DFT-PBEsol run on B2 NiMn [Pm-3m] (remark: without LO-TO splitting) finished: highest-frequency Γ mode without LO–TO splitting = 257 cm⁻¹
MACE-MPA-0 (machine-learned potential) run on Co-Pt-Cu compound CoPtCu₂ [No. 65] (remark: without LO-TO splitting) finished: highest-frequency Γ mode without LO–TO splitting = 239 cm⁻¹
PET-OMat-S (machine-learned potential) run on NbP (niobium phosphide) [No. 109], +1.5% biaxial strain in the (001) plane (remark: without LO-TO splitting) finished: highest-frequency Γ mode without LO–TO splitting = 359 cm⁻¹ [experiment: unstrained NbP (non-centrosymmetric body-centred tetragonal (NbAs type), I41md): highest zone-centre phonon = 389.2 cm⁻¹ (single crystal, 300 K, polarized micro-Raman)]
PET-OMat-S (machine-learned potential) run on alpha-cobalt, +1.6% biaxial strain in the (0001) plane (remark: without LO-TO splitting) finished: highest-frequency Γ mode without LO–TO splitting = 266 cm⁻¹
DFT-PBEsol run on ordered InP₀.₅Sb₀.₅ [No. 115] (remark: without LO-TO splitting) finished: highest-frequency Γ mode without LO–TO splitting = 275 cm⁻¹
MACE-MPA-0 (machine-learned potential) run on Ni-Ag compound NiAg [No. 187] (remark: without LO-TO splitting) finished: highest-frequency Γ mode without LO–TO splitting = 204 cm⁻¹
PET-OMat-S (machine-learned potential) run on Cr3ZrCN3 [P3m1] (remark: without LO-TO splitting) finished: highest-frequency Γ mode without LO–TO splitting = 731 cm⁻¹
GFN1-xTB (tight binding) run on fluorite-type CoSi2 [Fm-3m], -1.5% biaxial strain in the (111) plane (remark: without LO-TO splitting) finished: highest-frequency Γ mode without LO–TO splitting = 349 cm⁻¹
rigid-ion Morse (force field) run on Ba₂ZrSnO₆ (barium zirconium tin oxide) [No. 123] (remark: without LO-TO splitting) finished: highest-frequency Γ mode without LO–TO splitting = 839 cm⁻¹
DFT (r2SCAN) run on ordered Sn₀.₃₇₅Si₀.₆₂₅ [No. 215], on the lattice of Si5Ge3 (remark: without LO-TO splitting) finished: highest-frequency Γ mode without LO–TO splitting = 548 cm⁻¹
DFT-PBE run on Ag2CuSn [Fm-3m] (remark: without LO-TO splitting) finished: highest-frequency Γ mode without LO–TO splitting = 133 cm⁻¹
DFT-PBEsol run on ZrS₂ (zirconium disulfide), 2D sheet (remark: without LO-TO splitting) finished: highest-frequency Γ mode without LO–TO splitting = 359 cm⁻¹
DFT-PBEsol run on wurtzite zinc telluride (remark: without LO-TO splitting) finished: highest-frequency Γ mode without LO–TO splitting = 183 cm⁻¹ [experiment: ZnTe (F-43m): highest zone-centre phonon = 176.8 cm⁻¹ (inelastic neutron scattering at room temperature)]
PBE+D3(BJ) run on HfSSe [No. 156] (remark: without LO-TO splitting) finished: highest-frequency Γ mode without LO–TO splitting = 305 cm⁻¹
MACE-MPA-0 (machine-learned potential) run on Pb2ScTaO6 [P4/mmm] (remark: without LO-TO splitting) finished: highest-frequency Γ mode without LO–TO splitting = 734 cm⁻¹ [experiment: Pb2ScTaO6 (Fm-3m): highest zone-centre phonon = 823 cm⁻¹ (single crystal, Raman scattering)]
MACE-MPA-0 (machine-learned potential) run on ordered Cd₀.₂₅Mg₀.₇₅O [No. 115] (remark: without LO-TO splitting) finished: highest-frequency Γ mode without LO–TO splitting = 579 cm⁻¹
PET-OMAD-S (machine-learned potential) run on W₂ZrN₃ (tungsten zirconium nitride) [No. 156] (remark: without LO-TO splitting) finished: highest-frequency Γ mode without LO–TO splitting = 678 cm⁻¹
DFT (LDA) run on GeSSe [No. 156] (remark: without LO-TO splitting) finished: highest-frequency Γ mode without LO–TO splitting = 354 cm⁻¹
PET-OMAD-S (machine-learned potential) run on ScGaSb₂ (scandium gallium antimonide) [No. 156] (remark: without LO-TO splitting) finished: highest-frequency Γ mode without LO–TO splitting = 240 cm⁻¹
DFT-PBEsol run on MgPb [Pmma], +1.5% biaxial strain in the (001) plane (remark: without LO-TO splitting) finished: highest-frequency Γ mode without LO–TO splitting = 170 cm⁻¹
CHGNet 0.3.0 (machine-learned potential) run on zincblende zinc sulphide [No. 216], +0.5% biaxial strain in the (001) plane (remark: without LO-TO splitting) finished: highest-frequency Γ mode without LO–TO splitting = 238 cm⁻¹ [experiment: unstrained ZnS (F-43m): highest zone-centre phonon = 276.9 cm⁻¹ (inelastic neutron scattering at room temperature)]
EAM (force field) run on Fe-Pt-Pd-Ni compound FePtPdNi [No. 160] (remark: without LO-TO splitting) finished: highest-frequency Γ mode without LO–TO splitting = 270 cm⁻¹
MACE-MPA-0 (machine-learned potential) run on PbPd₃Te₄ (lead palladium telluride) [No. 47] (remark: doubtful: it relaxed to a cell whose proportions differ from the given one's by over 8%; without LO-TO splitting) finished: highest-frequency Γ mode without LO–TO splitting = 204 cm⁻¹
DFT-PBE run on ordered CdSe₀.₅Te₀.₅ [No. 156] (remark: without LO-TO splitting) finished: highest-frequency Γ mode without LO–TO splitting = 163 cm⁻¹
Stillinger-Weber (force field) run on ordered ZnS₀.₅Se₀.₅ [No. 115], +1.5% biaxial strain in the (001) plane (remark: without LO-TO splitting) finished: highest-frequency Γ mode without LO–TO splitting = 434 cm⁻¹
DFT-PBEsol run on ordered Al₀.₅In₀.₅N [No. 166] (remark: without LO-TO splitting) finished: highest-frequency Γ mode without LO–TO splitting = 607 cm⁻¹
PET-OMat-S (machine-learned potential) run on InCrO₃ (indium chromium oxide) [No. 161] (remark: without LO-TO splitting) finished: highest-frequency Γ mode without LO–TO splitting = 612 cm⁻¹
DFT (r2SCAN) run on rocksalt hafnium carbide (remark: without LO-TO splitting) finished: highest-frequency Γ mode without LO–TO splitting = 423 cm⁻¹
MACE-MPA-0 (machine-learned potential) run on AlB2-type lutetium disilicide, +1.5% biaxial strain in the (0001) plane (remark: without LO-TO splitting) finished: highest-frequency Γ mode without LO–TO splitting = 396 cm⁻¹
DFT (LDA) run on ordered Cd₀.₅Mg₀.₅Se [No. 156] (remark: doubtful; without LO-TO splitting) finished: highest-frequency Γ mode without LO–TO splitting = 273 cm⁻¹
PET-MAD-S 1.6 (machine-learned potential) run on ordered AuCl₀.₅Br₀.₅ [No. 38] (remark: without LO-TO splitting) finished: highest-frequency Γ mode without LO–TO splitting = 155 cm⁻¹
MACE-MPA-0 (machine-learned potential) run on Rb5Cl4I [P4/mmm] (remark: without LO-TO splitting) finished: highest-frequency Γ mode without LO–TO splitting = 170 cm⁻¹